* hexagonal Ni4ScSi3 in P6_3/mmc, hexagonal: r2SCAN net magnetic moment μ 0.0 Bohr magnetons per atom
* triclinic TiCaSe2 in P-1, triclinic: r2SCAN average volume per atom 23 Å³ per atom
* orthorhombic SiNCl in Pca2_1, orthorhombic: r2SCAN net magnetic moment μ 0.0 Bohr magnetons per atom
* monoclinic ScAg3GeO5 in P2_1/c, monoclinic: r2SCAN average volume per atom 13 Å³ per atom
* monoclinic FeLiP2O7 in P2_1/m, monoclinic: r2SCAN+U maximum atomic magnetic moment μ_max 4.01 μB, magnetisation μ0M 0.00 T, ferromagnetic stabilization energy relative to the lowest competing magnetic order -58 meV per magnetic atom [experimental value: FeLiP2O7 (P21): ordered moment 4.6 μB (for Fe, at 1.5 K)]
* KNa2Sb in Pmmn, (101) surface: r2SCAN ionization energy 2.6 eV
* tetragonal CoCrHoSi2 in P4/nmm, tetragonal, double counting: fixed, bands: pbesol, kelvin: 600: PBEsol+DMFT at 600 K with a fixed double counting, paramagnetic (remark: 4f levels left out; 4f moments left out) paramagnetic DMFT band gap 0.0 eV, DMFT mass renormalization 3.43, Sommerfeld coefficient γ per formula unit from DMFT 45.5 mJ/(mol K²), DMFT local moment m_loc on long timescales 1.93 μB, instantaneous local moment from dynamical mean-field theory 2.75 μB
* monoclinic Pd5CaC3 in P2_1/c, monoclinic: r2SCAN ρ_calc 7.91 g/cm³, energy relative to the most stable decomposition products 95 meV per atom, cohesive energy Ec 5.21 eV per atom, density of states at the Fermi energy 0.65 per eV per atom
* tetragonal Sm2La2Ca7O9 in I4/mmm, tetragonal: r2SCAN K0 90 GPa
* Mn2Rh2S5 in Cmcm: r2SCAN+rVV10 ρ_calc 5.33 g/cm³, energy relative to the most stable decomposition products 129 meV per atom, cohesive energy Ec 4.49 eV per atom
* rhombohedral MnPo2 in R-3m, rhombohedral: r2SCAN+rVV10 formation enthalpy -0.2 eV per atom
* In2AlAsP2 in I-4m2: r2SCAN+rVV10 net magnetic moment μ 0.0 Bohr magnetons per atom
* monoclinic Hf2GaO4 in Pm, monoclinic: r2SCAN net magnetic moment μ 0.0 Bohr magnetons per atom
* tetragonal VAu5O4 in I-4, tetragonal: r2SCAN+U formation enthalpy -0.6 eV per atom
* orthorhombic NaSbO3(130) surface in Ima2, orthorhombic: r2SCAN ionization energy 6.6 eV
* orthorhombic Cr6Se2S7 in Pca2_1, orthorhombic: r2SCAN+rVV10 modulus of elasticity in shear 62 GPa, elastic modulus (E) 156 GPa
* trigonal Li2PdO6H6 in P-3, trigonal: HSE06 calculated minimum vertical gap between the valence and conduction bands 3.92 eV
* K2NaAlH6 in Fm-3m: r2SCAN K0 30 GPa
* MgNi2Pd9Te2 in P4/mmm: PBEsol formation enthalpy -0.2 eV per atom
* monoclinic Sc2SiTe5 in P2/m, monoclinic: r2SCAN+rVV10 formation enthalpy -0.9 eV per atom
* orthorhombic TiBN2 in Pca2_1, orthorhombic: r2SCAN formation enthalpy -1.6 eV per atom
* hexagonal AlMn3NbHf(10-11) surface in P6_3mc, hexagonal: r2SCAN surface energy σ 2.3 J m⁻²
* zinc-blende GeSi in F-43m: r2SCAN K0 84 GPa
* rhombohedral Pb2PdSe(10-14) surface in R-3m, rhombohedral: r2SCAN+rVV10 work function 4.4 eV
* PbGe2O6 in P21212: r2SCAN modulus of elasticity in shear 100 GPa, elastic modulus (E) 258 GPa
* Li2Mg4BeSe6 in I-4: HSEsol calculated band-gap energy 3.1 eV
* monoclinic La2WO7 in P2_1/c, monoclinic: r2SCAN+rVV10 calculated minimum vertical gap between the valence and conduction bands 2.67 eV
* trigonal V5O6 in P3_112, trigonal, element: Li: r2SCAN calculated bandgap of the Li-filled structure 0.00 eV
* InAlSn in Pmma: r2SCAN ρ_calc 6.16 g/cm³, cohesive energy Ec 3.02 eV per atom, density of states at the Fermi energy 0.43 per eV per atom
* Al2TiTe5 in P3m1: r2SCAN+rVV10 net magnetic moment μ 0.0 Bohr magnetons per atom
* monoclinic V2Hf3Mg4N9 in C2/m, monoclinic: r2SCAN average volume per atom 10 Å³ per atom
* rhombohedral AsTeCl in R3m, rhombohedral: r2SCAN+rVV10 formation enthalpy -0.4 eV per atom